rVV10 run on C10H8Br2Cl2N2Pd (P-1), at 1 GPa finished: atomic volume = 13 Å³/atom; vs expt.: C10H8Br2Cl2N2Pd (P-1) at ambient pressure: volume = 14.00 Å³/atom (150 K, diffraction)
LDA run on C4H5NO4Se (P-1, No. 2) finished: harmonic average of the effective mass of holes over crystal directions = 4.490 mₑ
PBEsol run on Al7P2AsSb4 (R3m, No. 160) (remark: doubtful) finished: CBM effective mass = 0.20 mₑ
PBEsol run on SrMgCdSi2 (P4_2/mmc, No. 131) finished: B0 = 58 GPa
r²SCAN+rVV10 run on ZrPtSnSe6 (P3m1) finished: atomic volume = 24 Å³/atom
GLLB-SC run on SnGeSSe (Pm, No. 6), +0.75% [100]/[001] shear strain finished: harmonic average of the effective mass of holes over crystal directions = 0.860 mₑ
SevenNet-0 (machine-learned potential) run on Ba2TiSnS6 (P4mm, No. 99) (remark: doubtful: it relaxed to a cell whose proportions differ from the given one's by over 8%) finished: G_Hill = 14.39 GPa, Hill Young's modulus EH = 38.34 GPa, c11 = 77.92 GPa, c12 = 33.35 GPa, c13 = 24.86 GPa, c33 = 41.58 GPa
OFR2 run on V6Pt7 (R-3m, No. 166) (remark: doubtful: it includes the strain energy of another functional's geometry) finished: ΔEf = -0.2 eV atom⁻¹
r2SCAN run on AlIn2N2P (P3m1), +2.25% shear strain between [11-20] and [1-100] finished: DOS near EF (about ±0.2 eV) = 0.091 states/eV per atom, strain energy = 1.187 meV/atom, τ = 1.012 GPa
LDA run on CsBH2F2 (P1, No. 1) finished: ΔE relative to the Imm2 configuration = -20.94 meV/atom
LDA run on NbSi2 (P6/mmm) finished: ΔEf = -0.1 eV atom⁻¹; vs expt.: NbSi2 (hexagonal, P6222): formation enthalpy = -138.1 kJ/mol (298 K)
rev-vdW-DF2 run on PbP (P-3m1) finished: DOS near EF (about ±0.2 eV) = 0.597 states/eV per atom, Fermi-surface average of vF = 7.400 10⁵ m/s
r2SCAN run on Pd6Se (R-3m) finished: spectral reflectance at 589 nm = 64.75 %, n(589 nm) = 2.337, imaginary part of the refractive index at 589 nm = 3.922, n(193 nm) = 1.414, imaginary part of the refractive index at 193 nm = 1.746
rigid-ion Morse (force field) run on Zn4SiGe3O12 (Cm, No. 8), +3% (010) biaxial strain finished: atomic volume = 14 Å³/atom
MACE-MPA-0 (machine-learned potential) run on TaNb7N4 (P3m1, No. 156) finished: G_Hill = 66.95 GPa, Hill Young's modulus EH = 184.1 GPa, c11 = 385.8 GPa, c12 = 152.4 GPa, c13 = 189.6 GPa, c33 = 380.9 GPa
r²SCAN+D3(BJ) run on Cd3Hg5O8 (P1, No. 1), at 8 GPa finished: atomic volume = 14 Å³/atom
r2SCAN run on Cu2SiP2 (I-42d, No. 122) finished: ΔEf = -0.1 eV atom⁻¹
r²SCAN+rVV10 run on 4H-SnS2 (P6_3mc, No. 186), at 6 GPa finished: median energy of optical transitions = 5.665 eV
HSE06 run on delta1-MoN finished: computed band gap = 0.0 eV; vs expt.: MoN (hexagonal, ordered, P63mc): band gap = 0 eV (a metal, no gap)
DD-r²SCANH run on C14H14Cl2N2O4Pt (C2/c, No. 15), at 1.5 GPa finished: computed minimum vertical band gap = 4.877 eV
MACE-MPA-0 (machine-learned potential) run on Nb4GaC2P (P-6m2, No. 187) finished: c44 = 134.8 GPa, Voigt-Reuss-Hill Poisson ratio ν_VRH = 0.276, longitudinal sound velocity vl (polycrystalline) = 6.771 km/s, S-wave velocity of the polycrystalline material = 3.765 km/s, ΘD (elastic) = 514.6 K
r2SCAN run on Mn2Co5Pt (P4mm), +3% biaxial strain in the (110) plane, other dimensions held finished: net spin moment = 2.1 Bohr magnetons per atom
HSE06+D3 run on ScCl3 (Pmmn, No. 59) finished: computed minimum vertical band gap = 4.574 eV, median energy of optical transitions = 9.736 eV
r2SCAN run on CrAsSiO (Pmma, No. 51) (remark: doubtful: it includes the strain energy of another functional's geometry) finished: ΔEf = -0.6 eV atom⁻¹